crystal & symmetry & system & theory & remark & result & expt. \\
\hline
silver & - & - & LDA & - & volume 16.2 Å3/atom & volume 17.05 Å³/atom (293 K, diffraction) \\
Hf5S6Se4 & P3m1 & +2% biaxial strain in the (0001) plane, other dimensions held & PBE+D3(BJ) & - & theoretical min. direct gap 1.032 eV & - \\
cubic ordered Hf$_{0.5}$Zr$_{0.5}$W$_{2}$ & F$\bar{4}$3m & - & r2SCAN & - & N(E) within ~0.2 eV of E$_{F}$ 0.381 states/eV per atom & - \\
tetragonal LaSi$_{2}$TaO$_{8}$ & I$\bar{4}$m2 & at 7.5 GPa & PBEsol & - & volumetric strain -3.522 % & - \\
trigonal Cr$_{3}$RuCN$_{3}$ & P3m1 & lattice fixed to that of Mo$_{3}$RuCN$_{3}$ & PBEsol & - & total magnetic moment per atom 0.36 μB/atom & - \\
tetragonal Mn$_{6}$GaGe & P4/mmm & - & PBE & - & total magnetic moment per atom 1.36 μB/atom & - \\
tetragonal AlB$_{3}$N$_{4}$ & P$\bar{4}$m2 & biaxial ε$_{∥}$ = -1.5%, (110) plane & r2SCAN & - & theoretical min. direct gap 3.894 eV & - \\
Ge5Si & P-3m1 & - & PW91 & - & second-order elastic constant C$_{44}$ 41.44 GPa; Poisson's ratio from the Hill-averaged bulk and shear moduli 0.204; empirically estimated Vickers hardness 6.859 GPa; v$_{L}$ (polycrystal) 5.142 km/s; isotropic aggregate V$_{S}$ 3.137 km/s; θ$_{D}$ from the mean sound velocity 360.3 K & - \\
hafnium ditelluride & - & two-dimensional (2D) nanosheet & r2SCAN & without LO-TO splitting & maximum zone-center phonon frequency (no LO-TO splitting) 184 cm^-1 & - \\
Se & Pmma & -1.2% biaxial strain in the (100) plane & LDA & doubtful & avg. Fermi velocity v$_{F}$ 11.65 10⁵ m/s & - \\
tetragonal MgSc$_{2}$Ga$_{2}$ & P4/mbm & biaxial ε$_{∥}$ = +1%, (001) plane & PBEsol & - & N(E) within ~0.2 eV of E$_{F}$ 0.760 states/eV per atom; mean in-plane stress σ$_{∥}$ (positive = tensile) 0.656 GPa & - \\
cubic MgIr$_{2}$O$_{4}$ & Fd$\bar{3}$m & - & MACE-MPA-0 (machine-learned potential) & - & Voigt–Reuss–Hill shear modulus 4.70 GPa; VRH Young's modulus 13.94 GPa; second-order elastic constant C$_{11}$ 149.7 GPa; second-order elastic constant C$_{12}$ 130.8 GPa; second-order elastic constant C$_{44}$ 2.82 GPa & - \\
tetragonal germanium disulfide & P4$_{2}$/nmc & - & LDA & - & volume 20.5 Å3/atom & GeS2 (I-42d): volume 22.88 Å³/atom (diffraction) \\
CdS & P3121 & - & LDA & doubtful & volume 19.2 Å3/atom & CdS (F-43m): volume 24.81 Å³/atom (diffraction) \\
hexagonal scandium monotelluride & P6$_{3}$/mmc & uniaxial [0001] strain of +2% & r2SCAN & - & unit cell dimension a 4.105 angstrom; unit-cell parameter c 14.04 angstrom; ρ$_{calc}$ 5.594 g/cm^3; average nearest-neighbor distance 2.930 angstrom; shortest Te nearest-neighbour distance 2.911 angstrom; largest Te–ligand distance in the first coordination shell 2.988 angstrom & unstrained ScTe (P63/mmc): a = 4.097, c = 13.602 Å (293 K, diffraction); unstrained ScTe (hexagonal, P63/mmc): density 5.65 g/cm³ (298 K) \\
orthorhombic BAl$_{3}$As$_{4}$ & Amm2 & +3% (100) biaxial strain, out-of-plane dimension fixed & PET-OMat-S+D3(BJ) (machine-learned potential) & - & E$_{strain}$ 22.42 meV per atom; mean in-plane stress σ$_{∥}$ (positive = tensile) 5.464 GPa & - \\
orthorhombic ordered Mg$_{0.5}$Hg$_{0.5}$F$_{2}$ & Cmmm & +1.6% (100) biaxial strain, out-of-plane dimension fixed & PBE & - & E$_{strain}$ 3.967 meV per atom; mean in-plane stress σ$_{∥}$ (positive = tensile) 3.244 GPa & - \\
hexagonal Cr$_{2}$SbTe & P$\bar{6}$m2 & biaxial ε$_{∥}$ = +2.4%, (0001) plane & HSE06 & - & total magnetic moment per atom 1.75 μB/atom & - \\
orthorhombic PbCaHf$_{2}$O$_{6}$ & Pmm2 & at 6 GPa & HSE06@PBE & - & theoretical min. direct gap 4.778 eV & - \\
GeTiO3 & Pm-3m & - & PBE & - & volume 11.7 Å3/atom & - \\
Cs2AuInBr6 & Pmn21 & - & HSE06@PBE & - & theoretical E$_{g}$ 1.49 eV & - \\
tetragonal KEuHfNbO$_{6}$ & P4$_{2}$/mmc & - & SevenNet-0 (machine-learned potential) & - & volume 13.8 Å3/atom & - \\
NbSSe & - & two-dimensional (2D) nanosheet, both in-plane lattice constants changed by +2% & GFN1-xTB (tight binding) & without LO-TO splitting & maximum zone-center phonon frequency (no LO-TO splitting) 308 cm^-1 & - \\
tetragonal LaPd$_{2}$Sb$_{2}$ & P4/nmm & biaxial ε$_{∥}$ = -0.5%, (100) plane & optB88-vdW & - & N(E) within ~0.2 eV of E$_{F}$ 0.375 states/eV per atom; E$_{strain}$ 0.169 meV per atom; mean in-plane stress σ$_{∥}$ (positive = tensile) -0.417 GPa & - \\
Au3Ag2In2Bi3 & C2/m & - & PBEsol & - & formation energy per atom 0.02 eV atom⁻¹ & - \\
trigonal zinc silicon nitride & P3m1 & +2.4% (0001) biaxial strain, out-of-plane dimension fixed & PET-OMat-S (machine-learned potential) & - & E$_{strain}$ 14.71 meV per atom; mean in-plane stress σ$_{∥}$ (positive = tensile) 8.716 GPa & - \\
trigonal NaAgB$_{2}$H$_{8}$ & P3m1 & - & GW (G₀W₀@PBE) & - & theoretical min. direct gap 5.538 eV & - \\
rhombohedral GaInNAs & R3m & at 4 GPa & rVV10 & - & volume 18.0 Å3/atom & - \\
orthorhombic BAlAsSb & Pmm2 & - & PBE & - & bulk modulus B$_{0}$ 75 GPa & - \\
VHfTa2Si2 & Amm2 & at 6 GPa & rSCAN & - & theoretical E$_{g}$ 0.00 eV & - \\
monoclinic ordered Mg$_{0.25}$Zn$_{0.75}$Te & Cm & - & HSE06@PBE & - & theoretical min. direct gap 1.970 eV & Mg0.25Zn0.75Te (alloy, F-43m): band gap 2.4 eV (UV-vis-NIR transmittance) \\
monoclinic SbNbTe$_{5}$ & Pm & - & PBE & - & volume 53.0 Å3/atom & - \\